DFT results

Q: What does r2SCAN meta-GGA give for MgCdMn2Te4 [R3m] (remark: not the ground state)?
A: The volume is 33.4 Å^3/atom.

Q: What does HSE06 hybrid DFT give for tetragonal SnPbO$_{3}$ [I4/mcm, No. 140]?
A: The volume is 13.4 Å^3/atom.
When SnPbO3 (Fd-3m) is measured, the volume is 15.39 Å³/atom (diffraction).

Q: What does MACE-MPA-0 (machine-learned potential) give for IrCu4Al5 [C2/m]?
A: The volume is 14.3 Å^3/atom.

Task: estimate the SevenNet-0 (machine-learned potential) result for hexagonal AlFe$_{3}$U$_{2}$ [P6$_{3}$/mmc, No. 194] (remark: doubtful: it relaxed to a cell whose proportions differ from the given one's by over 8%).
Answer: volume 15.3 Å^3/atom

Task: estimate the MACE-MPA-0 (machine-learned potential) result for rhombohedral ZrHf$_{5}$S$_{3}$ [R3, No. 146].
Answer: volume 19.3 Å^3/atom

Task: estimate the r2SCAN meta-GGA result for orthorhombic GaAgTeS [I2$_{1}$2$_{1}$2$_{1}$, No. 24].
Answer: volume 25.7 Å^3/atom

Task: estimate the HSE06+D3(BJ) result for cubic P [Pa-3, No. 205] (under 1.5 GPa).
Answer: volume 13.2 Å^3/atom
In experiments on P (Cmce) at ambient pressure, the volume is 19.03 Å³/atom (293 K, diffraction).

Task: estimate the DFT (PBEsol) result for Ni7Sn3 [C2/m].
Answer: volume 13.0 Å^3/atom

Task: estimate the LDA+SOC result for AuBe5-type Ni$_{5}$U.
Answer: volume 12.0 Å^3/atom

Q: What does HSE06 hybrid DFT give for orthorhombic Co$_{3}$Ir$_{3}$WTa [Amm2, No. 38] (under 10 GPa)?
A: The volume is 13.2 Å^3/atom.

Task: estimate the PET-OMAD-S (machine-learned potential) result for Hg5SSeTe3 [R3m] ((0001) in-plane biaxial strain of +1.6%).
Answer: volume 32.1 Å^3/atom

Task: estimate the vdW-DF-cx result for tetragonal Cu$_{2}$BaS$_{2}$ [I4/mmm, No. 139] ([110] axis strained uniaxially by -1.5%).
Answer: volume 18.7 Å^3/atom
Experimentally, unstrained Cu2BaS2 (Pnma) has a volume of 19.67 Å³/atom (diffraction).